Simulation summary

With GFN1-xTB (tight binding), we obtain for lonsdaleite (C) (P63/mmc) an elastic constant C44 of 444.9 GPa, a Poisson's ratio (Hill average) of 0.133, a Vickers hardness (empirical estimate) of 77.52 GPa, a longitudinal speed of sound in a polycrystal of 18.43 km/s, a transverse speed of sound in a polycrystal of 11.98 km/s and an elastic Debye temperature of 2206 K. When C (diamond, Fd-3m) is measured, the Poisson's ratio is 0.07 (298 K), the Knoop hardness is 7000 kgf/mm² (natural), the longitudinal speed of sound is 18500 m/s, the transverse speed of sound is 12.3 km/s (derived from measured elastic constants) and the Debye temperature is 1860 K. Calculations on ordered W0.25Mo0.75S1.75Te0.25 (P3m1) with MACE-MPA-0+D3(BJ) (machine-learned potential) yield an elastic constant C44 of 9.60 GPa and a Poisson's ratio (Hill average) of 0.254. With GFN1-xTB (tight binding), we obtain for ordered AlP0.4As0.6 (R3m) an elastic constant C44 of 26.92 GPa. Calculations on InAlO3 (R3c) with SevenNet-0+D3(BJ) (machine-learned potential) yield an elastic constant C44 of 79.37 GPa, a Poisson's ratio (Hill average) of 0.281, a longitudinal speed of sound in a polycrystal of 6.843 km/s, a transverse speed of sound in a polycrystal of 3.774 km/s and an elastic Debye temperature of 575.0 K. Calculations on face-centered cubic lanthanum metal with DFT (r2SCAN) yield an elastic constant C44 of 14.03 GPa. In the lab, it shows a C44 of 18 GPa (fcc, single crystal, 298 K, metastable fcc phase). Calculations on Zn2HfPbO6 (R3) with SevenNet-l3i5+D3(BJ) (machine-learned potential) yield an elastic constant C44 of 50.67 GPa, a Poisson's ratio (Hill average) of 0.336, a longitudinal speed of sound in a polycrystal of 5.211 km/s, a transverse speed of sound in a polycrystal of 2.590 km/s and an elastic Debye temperature of 377.1 K. Calculations on ZnGeN2 (R3m) with DFT (PBE) yield an elastic constant C44 of 66.97 GPa, a Poisson's ratio (Hill average) of 0.282, a longitudinal speed of sound in a polycrystal of 6.497 km/s, a transverse speed of sound in a polycrystal of 3.580 km/s and an elastic Debye temperature of 519.1 K. With Stillinger-Weber (force field), we obtain for Hg3 S2 Se1 (P3m1) an elastic constant C44 of 19.96 GPa, a Poisson's ratio (Hill average) of 0.341, a longitudinal speed of sound in a polycrystal of 3.410 km/s, a transverse speed of sound in a polycrystal of 1.675 km/s and an elastic Debye temperature of 188.9 K. Calculations on Pt1 Se1 (Fm-3m) (on the lattice of PdSe) with DFT (PBEsol) yield an elastic constant C44 of 9.97 GPa and a Poisson's ratio (Hill average) of 0.403. Calculations on Co2 Rh1 Ta1 (P4/mmm) with PET-OMat-S (machine-learned potential) yield an elastic constant C44 of 178.9 GPa, a Poisson's ratio (Hill average) of 0.264, a longitudinal speed of sound in a polycrystal of 5.716 km/s, a transverse speed of sound in a polycrystal of 3.238 km/s and an elastic Debye temperature of 456.0 K. With PET-OMat-S (machine-learned potential), we obtain for ordered Cd0.5Mg0.5S0.5Se0.5 (P3m1) an elastic constant C44 of 15.05 GPa, a Poisson's ratio (Hill average) of 0.343, a longitudinal speed of sound in a polycrystal of 4.245 km/s, a transverse speed of sound in a polycrystal of 2.075 km/s and an elastic Debye temperature of 233.1 K. With DFT (PBEsol), we obtain for Hg2SSe (P3m1) (remark: doubtful) an elastic constant C44 of 12.24 GPa, a Poisson's ratio (Hill average) of 0.380, a longitudinal speed of sound in a polycrystal of 3.068 km/s, a transverse speed of sound in a polycrystal of 1.351 km/s and an elastic Debye temperature of 151.2 K. Calculations on CaBaSn2O6 (P4/mmm) with SevenNet-l3i5+D3(BJ) (machine-learned potential) yield an elastic constant C44 of 69.84 GPa, a Poisson's ratio (Hill average) of 0.260, a longitudinal speed of sound in a polycrystal of 6.522 km/s, a transverse speed of sound in a polycrystal of 3.714 km/s and an elastic Debye temperature of 512.4 K. With SevenNet-0 (machine-learned potential), we obtain for Al1 Cd1 In1 O4 (R3m) an elastic constant C44 of 24.62 GPa, a Poisson's ratio (Hill average) of 0.389, a longitudinal speed of sound in a polycrystal of 5.701 km/s, a transverse speed of sound in a polycrystal of 2.426 km/s and an elastic Debye temperature of 349.6 K. With DFT (r2SCAN), we obtain for fcc metallic silver an elastic constant C44 of 45.14 GPa. Experimentally, it has a C44 of 46.1 GPa (single crystal). Calculations on B3 Ga2 In1 N6 (P3m1) with PET-OMat-S (machine-learned potential) yield an elastic constant C44 of 90.61 GPa. With PET-OMat-S (machine-learned potential), we obtain for As1 Ga2 N1 (P-4m2) an elastic constant C44 of 56.98 GPa. Calculations on B1 In2 O1 Zr4 (P-3m1) with PET-OMat-S (machine-learned potential) yield an elastic constant C44 of 51.28 GPa. Calculations on Ag2 Au1 In1 (P3m1) with PET-OMat-S (machine-learned potential) yield an elastic constant C44 of 28.80 GPa, a Poisson's ratio (Hill average) of 0.403, a longitudinal speed of sound in a polycrystal of 2.785 km/s, a transverse speed of sound in a polycrystal of 1.122 km/s and an elastic Debye temperature of 140.3 K. Calculations on rock-salt HfN (Fm-3m) with DFT (r2SCAN) yield an elastic constant C44 of 131.3 GPa, a Poisson's ratio (Hill average) of 0.254, a longitudinal speed of sound in a polycrystal of 6.117 km/s, a transverse speed of sound in a polycrystal of 3.512 km/s and an elastic Debye temperature of 514.8 K. When it is measured, the C44 is 150 GPa (295 K, neutron scattering), the Poisson's ratio is 0.25 (cubic) and the Debye temperature is 291 K (NaCl type, 298 K, diffraction, X-ray Debye-Waller factors). Calculations on ordered HgS0.6Se0.4 (I-4m2) (on the lattice of Cd5S3Se2) with Stillinger-Weber (force field) yield an elastic constant C44 of 26.38 GPa, a Poisson's ratio (Hill average) of 0.346, a longitudinal speed of sound in a polycrystal of 3.393 km/s, a transverse speed of sound in a polycrystal of 1.647 km/s and an elastic Debye temperature of 186.1 K. With PET-OMat-S (machine-learned potential), we obtain for As5 In4 N1 Sb1 Sc1 (P3m1) an elastic constant C44 of 13.34 GPa. With SevenNet-0 (machine-learned potential), we obtain for C1 O1 Zr2 (P63/mmc) an elastic constant C44 of 47.77 GPa, a Poisson's ratio (Hill average) of 0.331, a longitudinal speed of sound in a polycrystal of 6.571 km/s, a transverse speed of sound in a polycrystal of 3.302 km/s and an elastic Debye temperature of 471.0 K. Calculations on ordered Sn0.3Si0.2Ge0.5 (R3m) with GFN1-xTB (tight binding) yield an elastic constant C44 of 22.42 GPa, a Poisson's ratio (Hill average) of 0.325, a Vickers hardness (empirical estimate) of 3.746 GPa, a longitudinal speed of sound in a polycrystal of 4.400 km/s, a transverse speed of sound in a polycrystal of 2.239 km/s and an elastic Debye temperature of 252.1 K.